DFT results

According to r2SCAN+D3(BJ), monoclinic Bi<sub>3</sub>S<sub>4</sub>SbTe<sub>2</sub> (space group Cm, no. 8) has an E<sub>f</sub> of -0.4 eV per atom.

At the HISS level, rhombohedral GePbSi<sub>3</sub> (space group R3m, no. 160) shows a calculated band gap of 0.0 eV.

According to r2SCAN meta-GGA, In6WO12 (space group R-3) (+3% biaxial strain in the (0001) plane) (remark: without LO-TO splitting) has a highest phonon wavenumber at q = 0 (without LO–TO splitting) of 815 cm-1.

According to PET-OMat-S+D3(BJ) (machine-learned potential), cubic Lu<sub>2</sub>O<sub>4</sub>Sr (space group Fd-3m, no. 227) has a V/N of 16 Å^3/atom.

At the PET-OMat-S (machine-learned potential) level, Hg4MnSe2Te3 (space group Imm2) (remark: not the ground state) shows a V/N of 33 Å^3/atom.

At the HSE06 hybrid DFT level, hexagonal CaGaGeRh<sub>3</sub> (space group P-6m2, no. 187) shows a lowest zone-center optical phonon frequency (negative if imaginary) of 60.86 cm-1.

At the DFT (PBEsol) level, trigonal La<sub>4</sub>O<sub>9</sub>Y<sub>2</sub> (space group P-3m1, no. 164) shows a harmonic mean of the directional hole effective masses of 2.049 m_e, a Hill-averaged shear modulus G<sub>H</sub> of 40.23 GPa, a modulus of elasticity (Hill average) of 109.5 GPa, a C<sub>11</sub> of 217.8 GPa and a C<sub>12</sub> of 142.0 GPa.

At the HSE06 hybrid DFT level, B1 OZn (-0.75% strain applied along the [001] axis) shows a calculated direct gap E<sub>g</sub>,dir of 3.733 eV. As measured, unstrained OZn (P63mc) has a band gap of 3.44 eV.

At the DFT-LDA level, orthorhombic ordered Al<sub>0.5</sub>Ga<sub>0.5</sub>N (space group Pmc2<sub>1</sub>, no. 26) (remark: doubtful: it includes the strain energy of another functional's geometry) shows an alloy formation enthalpy from the P63mc parent compounds AlN and GaN of 2.762 meV/atom.

At the r2SCAN-L level, ScS (space group P63/mmc) shows a calculated band gap of 0.0 eV. Measurements on ScS (Fm-3m) find a band gap of 0 eV (metallic, no gap).

According to DFT-LDA, monoclinic CdHg<sub>2</sub>S<sub>3</sub>TeZn (space group Cm, no. 8) (remark: doubtful: it includes the strain energy of another functional's geometry) has an E<sub>f</sub> of -0.4 eV per atom.

At the DFT-LDA level, VRh (space group Cmmm) (+1.6% uniaxial strain along [001]) shows an average DOS within approximately ±0.2 eV of the Fermi level of 0.817 states/eV per atom, a mean Fermi speed of 2.707 10⁵ m/s, an E<sub>strained</sub> − E<sub>unstrained</sub> of 3.286 meV/atom and a uniaxial stress σ (positive in tension) of 5.316 GPa.

According to PET-MAD-S 1.6 (machine-learned potential), wurtzite InP (space group P63mc) (+1.5% uniaxial strain along [1-100]) (remark: without LO-TO splitting) has a highest phonon wavenumber at q = 0 (without LO–TO splitting) of 319 cm-1. Experiment gives unstrained InP (zinc blende (B3), F-43m) a highest zone-centre phonon of 306.9 cm⁻¹ (confocal micro-Raman).

According to DFT (PBEsol), Cd3Zn2S4Se (space group R3m) has a V/N of 23 Å^3/atom.

According to DFT (PBEsol), Na3Ba2CaP2As (space group Amm2) (remark: doubtful) has an ε(0) of 22.

According to HISS, monoclinic Mo<sub>2</sub>SSe<sub>2</sub>Te (space group Pm, no. 6) (+2% biaxial strain parallel to (001), zero out-of-plane strain) has a calculated direct gap E<sub>g</sub>,dir of 1.735 eV.

According to AM05+U, tetragonal CdS<sub>3</sub>Zn<sub>2</sub> (space group I-4m2, no. 119) has an effective mass of electrons of 0.17 m_e.

At the DFT (PBEsol) level, tetragonal Hf<sub>2</sub>PdPt<sub>3</sub> (space group P4mm, no. 99) shows a C<sub>33</sub> of 318.3 GPa, a C<sub>44</sub> of 73.73 GPa, an orientationally averaged unscreened plasma frequency of 4.501 eV, an unscreened plasma energy in the basal plane of 4.942 eV, an unscreened plasma frequency along c of 3.455 eV and a direction-averaged resistivity scaling figure of merit (ρ<sub>0λ</sub>) of 12.50 10⁻¹⁶ Ω m².

At the r2SCAN meta-GGA level, rhombohedral BaCuIrNi (space group R3m, no. 160) ((0001)-plane biaxial strain: -0.8%) shows a lowest zone-center optical phonon frequency (negative if imaginary) of 49.75 cm-1.

At the r2SCAN+D3(BJ) level, orthorhombic ISeY (space group Pmmn, no. 59) (same cell size and shape as YSI) shows a calculated direct gap E<sub>g</sub>,dir of 2.494 eV.

At the TM level, trigonal Al<sub>2</sub>O<sub>6</sub>PbZr (space group P-3m1, no. 164) shows an effective mass of electrons of 1.55 m_e.

According to DFT (PBEsol), hexagonal SnZr<sub>2</sub> (space group P6<sub>3</sub>/mmc, no. 194) (remark: doubtful) has a phonon-limited in-plane resistivity ρ<sub>ab</sub> at room temperature of 62.58 μΩ·cm, an e-ph resistivity at room temperature (I ∥ c) of 23.18 μΩ·cm, a λ<sub>e</sub>-ph of 0.131 and a mean free path l<sub>e</sub> of conduction electrons at room temperature of 10.46 nm.

At the v2-sregTM level, LiPr2S3H (space group Immm) shows an average DOS within approximately ±0.2 eV of the Fermi level of 1.607 states/eV per atom, a spin polarisation in the vicinity of the Fermi level of 99.59 % and a maximum spin magnetic moment on a single atom of 1.932 μ_B.

At the optB88-vdW level, trigonal Cd<sub>2</sub>MgSrZn<sub>2</sub> (space group P-3m1, no. 164) shows an average DOS within approximately ±0.2 eV of the Fermi level of 0.483 states/eV per atom.

At the r2SCAN meta-GGA level, BaCaZnCd (space group F-43m) shows an average DOS within approximately ±0.2 eV of the Fermi level of 0.793 states/eV per atom, a mean Fermi speed of 4.321 10⁵ m/s, an orientationally averaged unscreened plasma frequency of 3.898 eV and a direction-averaged resistivity scaling figure of merit (ρ<sub>0λ</sub>) of 17.01 10⁻¹⁶ Ω m².

At the LDA (VWN) level, trigonal MnS<sub>2</sub> (space group P-3m1, no. 164) shows an average DOS within approximately ±0.2 eV of the Fermi level of 0.500 states/eV per atom, a mean Fermi speed of 2.017 10⁵ m/s, a spin polarisation in the vicinity of the Fermi level of -16.74 % and a maximum spin magnetic moment on a single atom of 2.571 μ_B. When MnS2 (pyrite, Pa-3) is measured, the ordered moment is 5 μB (for Mn).

According to r2SCAN+D4, monoclinic SSeTeZn<sub>3</sub> (space group Cc, no. 9) has a harmonic mean of the directional hole effective masses of 0.336 m_e.

At the TM level, tetragonal BNiRh<sub>2</sub>Sc (space group P4/mmm, no. 123) ((110)-plane biaxial strain: +1.5%) shows an average DOS within approximately ±0.2 eV of the Fermi level of 0.067 states/eV per atom and a mean in-plane normal stress in the tension-positive convention of 5.203 GPa.

According to r2SCAN meta-GGA, orthorhombic ordered Hf<sub>0.25</sub>Zr<sub>0.75</sub>Pd<sub>2</sub> (space group Immm, no. 71) has an E<sub>f</sub> of -0.8 eV per atom.

At the DFT (PBEsol) level, wurtzite CdSe (space group P63mc) (+0.5% biaxial strain in the (10-10) plane) shows a lowest zone-center optical phonon frequency (negative if imaginary) of 31.47 cm-1, an average κ<sub>L</sub> at room temperature of 7.501 W/(m·K), a κ<sub>ph</sub>(300 K) perpendicular to the c axis of 7.247 W/(m·K), a lattice contribution to the c-axis thermal conductivity at room temperature of 8.009 W/(m·K) and a Tr(κ<sub>L</sub>)/3 at room temperature with zero isotopic mass variance of 7.682 W/(m·K). Measurements on CdSe (hexagonal, P63mc) find a thermal conductivity of 6.9 W/(m K) (single crystal, along c, undoped). Measurements on unstrained CdSe (hexagonal, P63mc) find a thermal conductivity of 0.09 W/(cm K). Measurements on unstrained CdSe (hexagonal, point group 6mm, P63mc) find a thermal conductivity of 6.2 W/(m K) (single crystal, in the basal plane, 293 K).

According to SG4, orthorhombic C<sub>3</sub>NbTa<sub>2</sub> (space group Immm, no. 71) has an average DOS within approximately ±0.2 eV of the Fermi level of 0.310 states/eV per atom.

According to MACE-MPA-0 (machine-learned potential), YZrCu (space group P4/nmm) (remark: without LO-TO splitting) has a highest phonon wavenumber at q = 0 (without LO–TO splitting) of 177 cm-1.